Simulation summary

According to r²SCAN, rhombohedral Ga2Hf5N3 (space group #166) has a theoretical density of 12.30 g cm⁻³, an avg. NN distance r_NN of 2.365 angstrom, a lattice constant a of 3.180 angstrom, a unit-cell edge length c of 49.67 angstrom and a mean Ga-site bond distance (CN = 12) of 3.023 angstrom.
According to r²SCAN, cubic CuFe7 (space group #225) has a theoretical density of 7.873 g cm⁻³, an avg. NN distance r_NN of 2.568 angstrom, a lattice constant a of 7.265 angstrom and a mean Cu-site bond distance (CN = 12) of 2.568 angstrom.
According to r²SCAN, Sr3Ca3As4Bi2 (space group P-62m) has a theoretical density of 4.816 g cm⁻³, an avg. NN distance r_NN of 2.923 angstrom, a lattice constant a of 8.269 angstrom, a unit-cell edge length c of 6.409 angstrom and an avg. 1NN shell distance (Bi site) of 3.001 angstrom.
At the r²SCAN level, tetragonal ordered HgTe0.5S0.5 (space group #123) shows a theoretical density of 9.326 g cm⁻³, an avg. NN distance r_NN of 2.910 angstrom, a lattice constant a of 4.142 angstrom, a unit-cell edge length c of 5.821 angstrom and a mean Hg-site bond distance (CN = 6) of 2.923 angstrom.
At the r²SCAN level, Cd5ZnS3Se3 (space group P3m1) shows a theoretical density of 5.086 g cm⁻³, an avg. NN distance r_NN of 2.537 angstrom, a lattice constant a of 4.183 angstrom, a unit-cell edge length c of 20.70 angstrom and a mean Zn-site bond distance (CN = 4) of 2.480 angstrom.
According to r²SCAN, orthorhombic PdCr2B2 (space group #71) (remark: not the ground state; doubtful) has a theoretical density of 7.796 g cm⁻³, an avg. NN distance r_NN of 1.977 angstrom, a lattice constant a of 3.093 angstrom, a lattice constant b of 4.670 angstrom, a unit-cell edge length c of 6.843 angstrom and a mean Pd-site bond distance (CN = 4) of 2.148 angstrom.
At the HSE06+D3 level, hexagonal ordered GaTe0.5Se0.5 (space group #187) (P-6m2 configuration, 0% heteroatomic pairs) shows a theoretical density of 5.154 g cm⁻³, an avg. NN distance r_NN of 2.506 angstrom, a lattice constant a of 3.924 angstrom and a unit-cell edge length c of 33.45 angstrom.
At the PBEsol level, rhombohedral BiNaS2 (space group #160) shows a theoretical density of 5.136 g cm⁻³, an avg. NN distance r_NN of 2.841 angstrom, a lattice constant a of 3.976 angstrom, a unit-cell edge length c of 20.98 angstrom and a mean Na-site bond distance (CN = 6) of 2.956 angstrom.
According to HSE06+D3, HfBr2Cl (space group Amm2) has a theoretical density of 4.983 g cm⁻³, an avg. NN distance r_NN of 2.590 angstrom, a lattice constant a of 6.119 angstrom, a lattice constant b of 11.77 angstrom, a unit-cell edge length c of 6.918 angstrom and a mean Hf-site bond distance (CN = 8) of 2.721 angstrom.
According to r²SCAN+rVV10, rhombohedral NbSiC2 (space group #160) has a theoretical density of 4.741 g cm⁻³, an avg. NN distance r_NN of 1.770 angstrom, a lattice constant a of 3.166 angstrom, a unit-cell edge length c of 17.55 angstrom and a mean Nb-site bond distance (CN = 3) of 2.069 angstrom.
According to PBEsol, ThCr2Si2-type Ni2BaAs2 has a theoretical density of 6.960 g cm⁻³, an avg. NN distance r_NN of 2.542 angstrom, a lattice constant a of 4.067 angstrom, a unit-cell edge length c of 11.67 angstrom and a mean Ni-site bond distance (CN = 4) of 2.332 angstrom. In the lab, Ni2BaAs2 (I4/mmm) shows a = 4.141, c = 11.642 Å (single crystal, 295 K, single-crystal X-ray diffraction).
At the r²SCAN level, trigonal CsGeO6Cl (space group #149) (remark: doubtful: two programs disagree under PBEsol) shows a theoretical density of 4.211 g cm⁻³ and a mean Cl-site bond distance (CN = 6) of 1.691 angstrom.